Simulation summary

| formula | space group | case | method | remark | VBM depth below vacuum [eV] | experimental value |
|---|---|---|---|---|---|---|
| Al5P3As2 | No. 44 | (100)-oriented surface, 7.9 Å thick film | vdW-DF-cx | - | 5.69 | - |
| TlVO3 | Pbcm | (010) surface, 11.0 Å film | r²SCANh | - | 7.60 | - |
| Li2SiO3 | Cmc21 | (110) surface, 9.2 Å film | PBE+D3(BJ) | - | 6.78 | - |
| Y2GeI2 | No. 166 | freestanding sheet, 1-layer | LDA | - | 4.73 | - |
| In2AlGaSe2Te2 | Pm | sheet, 1 layer | PBE+D3(BJ) | doubtful | 5.66 | - |
| SnGeHf2O6 | - | freestanding sheet | PBEsol | doubtful | 5.91 | - |
| wurtzite BP | - | (10-10)-oriented surface, 13.9 Å thick film | r2SCAN | - | 5.11 | - |
| AlBAsSb | No. 160 | (11-20)-oriented surface, 7.8 Å thick film | r²SCAN+D3(BJ) | - | 5.19 | - |
| KCu3S2 | No. 12 | (100)-oriented surface, 19.8 Å thick film | BLYP | - | 3.04 | - |
| GeAsSe | No. 52 | freestanding sheet, 3 layers thick | HSE06@PBE | - | 6.11 | - |
| AlP | - | (110) slab, about 8 Å thick, with antimony in place of the outermost phosphorus | PBE | - | 4.35 | - |
| InGaS3 | C2/m | (001) surface, 7.0 Å film | r2SCAN | doubtful: a label or description may not fit the structure that was computed | 5.95 | - |
| SiO2 | - | (110) film, about 11 Å thick, with Se for the outermost O | r2SCAN | - | 6.78 | - |
| 3R-WS2 | - | freestanding sheet, 2 layers thick | HSE06@PBE | doubtful | 5.54 | WS2 (R3m): ionisation energy = 5.74 eV (film, 1 layer) |
| Cs2TiCl3Br3 | No. 160 | (11-20)-oriented surface, 11.1 Å thick film | r²SCAN+rVV10 | - | 6.78 | - |
| GeSiO4 | C2221 | (110) surface, 10.0 Å film | PBEsol | - | 8.08 | - |
| C | No. 148 | (10-11)-oriented surface, hydrogen-terminated film, 13.4 Å thick | PBEsol | - | 3.84 | - |
| CaPb3I8 | No. 164 | freestanding sheet, 1-layer | HSE06@PBE | - | 6.81 | - |
| Si | - | (001)-oriented surface, hydrogen-terminated film, 20.4 Å thick | PBEsol | - | 4.78 | - |
| BaSeS | No. 9 | (010)-oriented surface, 9.6 Å thick film | PBE+D3(BJ) | - | 4.40 | - |
| CuAlTe2 | I-42d | (110) surface, 4.2 Å film | PBE | - | 5.25 | - |
| Ca2SeTe | No. 160 | (11-20)-oriented surface, 4.7 Å thick film | r2SCAN | - | 5.57 | - |
| YAl2N3 | Cmc21 | (110) surface, 15.0 Å film | rev-vdW-DF2 | - | 4.01 | - |
| In3NAs2 | Imm2 | (100) surface, 8.0 Å film | PBEsol | - | 5.09 | - |